vdW-DF-cx gives Heusler TiRu2Ga (No. 225) an atomic volume of 13.7 Å³ per atom.

r2SCAN+D3(BJ) predicts that Hf3PtSe8 (No. 1) (under biaxial strain of -2% in the (001) plane) has an atomic volume of 23.6 Å³ per atom.

DFT (r2SCAN) gives Ga4Al3P2As5 (No. 44) an atomic volume of 22.1 Å³ per atom.

DFT (r2SCAN) gives Ca3Hf2S7 (No. 139) an atomic volume of 24.0 Å³ per atom.

DFT-PBEsol predicts that VRuCoGa (No. 216) has an atomic volume of 12.4 Å³ per atom.

DFT-PBEsol gives Fe2Co2Ga (No. 166) an atomic volume of 11.2 Å³ per atom.

DFT (r2SCAN) gives Ga4SbSe3 (No. 139) an atomic volume of 21.3 Å³ per atom.

hybrid DFT (HSE06) predicts that IrGe4 (No. 152) (under biaxial strain of -3% in the (0001) plane) has an atomic volume of 16.7 Å³ per atom.

DFT-PBEsol gives ScF3 (scandium fluoride) (No. 194) an atomic volume of 9.8 Å³ per atom. Measurements on ScF3 (Pm-3m) find a volume of 16.15 Å³/atom (300 K, diffraction).

EAM (force field) predicts that Ta7Co6 (No. 166) (under biaxial strain of +1% in the (0001) plane) has an atomic volume of 14.8 Å³ per atom.

PET-OMAD-S (machine-learned potential) predicts that Y3PSb2 (No. 164) (under biaxial strain of +1.5% in the (0001) plane) has an atomic volume of 26.6 Å³ per atom.

PET-OMAD-S (machine-learned potential) predicts that InAlSb2 (No. 160) has an atomic volume of 31.7 Å³ per atom.

rMS-RPBEl predicts that Ag2LiSbSe4 (I-42m) has an atomic volume of 28.1 Å³ per atom.

SG4 predicts that Sc4PtNi2Al (R-3m) has an atomic volume of 16.9 Å³ per atom.

HSE12 gives AgIn5 (I4/mcm) an atomic volume of 25.1 Å³ per atom.

DFT (r2SCAN) gives Ba2PbSn2O7 (No. 139) (under an applied pressure of 10 GPa) an atomic volume of 14.3 Å³ per atom.

optB88-vdW predicts that Pd8Ge (No. 139) has an atomic volume of 15.4 Å³ per atom.

TM predicts that Mg2SiO4 (I4/mmm) has an atomic volume of 9.1 Å³ per atom. Experiment gives Mg2SiO4 (Pnma) a volume of 10.37 Å³/atom (295 K, diffraction).

PET-MAD-S 1.6+D3(BJ) (machine-learned potential) gives Ga4Al4Sb5As3 (No. 156) (under biaxial strain of -0.75% in the (11-20) plane) an atomic volume of 26.1 Å³ per atom.

MACE-MPA-0 (machine-learned potential) predicts that TaV2Rh3Ni6 (C2/m) (+1.5% biaxial strain in the (100) plane) has an atomic volume of 12.9 Å³ per atom.

rev-vdW-DF2 gives InSiTe3 (No. 162) (under biaxial strain of -0.5% in the (0001) plane) an atomic volume of 31.1 Å³ per atom.

DFT-PBEsol predicts that CdGaBiSe (No. 160) has an atomic volume of 29.9 Å³ per atom.

DFT-PBEsol predicts that Tl2RuCl2Br4 (No. 12) (under biaxial strain of -1.5% in the (010) plane) has an atomic volume of 26.6 Å³ per atom.

PET-MAD-S 1.6 (machine-learned potential) gives NbW2Mo4 (No. 12) an atomic volume of 16.1 Å³ per atom.

r2SCAN+D3(BJ) predicts that LuHBrI (No. 164) (P-3m1-ordered, unlike-pair fraction 25%) has an atomic volume of 23.2 Å³ per atom.

AM05 predicts that AgAu3Al4O8 (R-3m) has an atomic volume of 11.0 Å³ per atom.

DFT-PBEsol predicts that TaTcIrAl (No. 131) has an atomic volume of 14.7 Å³ per atom.

DFT-PBEsol gives Ni9AuSn2 (No. 123) an atomic volume of 12.3 Å³ per atom.

MACE-MPA-0 (machine-learned potential) predicts that RuCo4Al5 (No. 65) (under biaxial strain of -2.4% in the (001) plane) has an atomic volume of 11.8 Å³ per atom.

PET-OMat-S (machine-learned potential) predicts that PdNi7Si8 (No. 8) has an atomic volume of 12.5 Å³ per atom.

PET-MAD-S 1.6 (machine-learned potential) predicts that Si8Ge3C3Sn2 (No. 6) has an atomic volume of 17.9 Å³ per atom.

r2SCAN+D3(BJ) predicts that Hf3Se4Te2 (C2/m) has an atomic volume of 27.3 Å³ per atom.